Formula, Space group, Case, Theory, Volume [Å³/atom], measured
RbAgO, I4/mmm, -0.5% biaxial strain in the (100) plane, WC, 23.8, unstrained RbAgO (I4/mmm): volume 23.74 Å³/atom (diffraction)
LuScTaNbO8, No. 3, -, PBE, 12.3, -
ZrWO5, No. 25, -, PET-MAD-S 1.6 (machine-learned potential), 13.3, -
SiO2, P6222, +0.5% biaxial strain in the (0001) plane, PET-OMat-S (machine-learned potential), 14.1, unstrained SiO2 (P6222): volume 13.23 Å³/atom (diffraction)
Mo3SnS4Se4, No. 25, -, PBE+D3(BJ), 19.9, -
Ga5Al5C6As2, P3m1, -, PBEsol, 13.9, -
zinc-blende CdTe, F-43m, -2.4% uniaxial strain along [111], PET-OMAD-S (machine-learned potential), 33.9, unstrained CdTe (F-43m): volume 34.01 Å³/atom (diffraction)
Sn3Sb4, No. 176, -, MACE-MPA-0 (machine-learned potential), 29.3, -
Nd2O3, P-3m1, -, PBEsol, 14.4, Nd2O3 (P321): volume 15.35 Å³/atom (diffraction)
BiSb3Se4Te2, No. 6, -, PBE+D3, 29.4, -
ZnSiN2, No. 187, -, optB86b-vdW, 11.7, -
Al3Sn, No. 223, -, MACE-MPA-0 (machine-learned potential), 20.0, -